HSE06 run on ordered Zr₀.₇₅Ti₀.₂₅O₂ [P4̄3m, no. 215], at 7.5 GPa finished: calculated Eg = 5.29 eV
GLLB-SC run on GaAlN2 [Cm], +0.75% biaxial strain in the (100) plane finished: conduction-band effective mass = 0.26 m0
PBEsol run on Cr1 F6 Mn1 [R3̄, no. 148] finished: average DOS within approximately ±0.2 eV of the Fermi level = 0.686 states/eV per atom, spin polarization near the Fermi level = 100 %, maximum local spin moment = 3.885 μ_B
BEEF-vdW run on Al4 Cr3 Mg4 [Cm, no. 8], on the lattice of Cr3Al4In4 finished: average DOS within approximately ±0.4 eV of the Fermi level = 0.549 states/eV per atom, spin polarization near the Fermi level = -31.90 %, maximum local spin moment = 3.435 μ_B
LDA run on Ba2 Ge1 Mg6 Si2 [Ima2, no. 46] (remark: doubtful: it includes the strain energy of another functional's geometry) finished: ΔHf = -0.32 eV atom⁻¹
r2SCAN run on Bi2 O6 Ru1 Sc1 [P4/mmm, no. 123] finished: crystal density = 8.555 g/cm3, average distance from each atom to its closest neighbor = 2.139 Å, unit cell dimension a = 5.673 Å, c = 3.981 Å, mean distance between the scandium site and the 6 closest atoms = 2.035 Å
MACE-MPA-0 (machine-learned potential) run on Cu4 Pd3 Sn3 [P3m1, no. 156] finished: atomic volume = 18.2 Å^3/atom
PBEsol run on rhombohedral Al4C3 [R-3m] finished: hole conductivity effective mass (directional harmonic mean) = 0.727 m0
PET-OMat-S (machine-learned potential) run on Mg1 Na2 Se4 Sn1 [I4̄, no. 82] (remark: doubtful: it relaxed to a cell whose proportions differ from the given one's by over 8%) finished: ΔHf = -0.91 eV atom⁻¹
PBEsol run on Ge2 Ir2 Nb1 [I4/mmm, no. 139] finished: lowest ω_opt(Γ) (< 0 if imaginary) = 14.45 1/cm
r2SCAN run on Au2 Co2 O6 Te1 [C2/m, no. 12], +4.5% biaxial strain in the (010) plane, other dimensions held finished: net magnetization = 0.55 μ_B/atom
TASK run on ilmenite-type ZnSnO3 [R-3] finished: calculated Eg = 3.07 eV; vs experimental value: band gap = 3.7 eV (powder, optical absorption)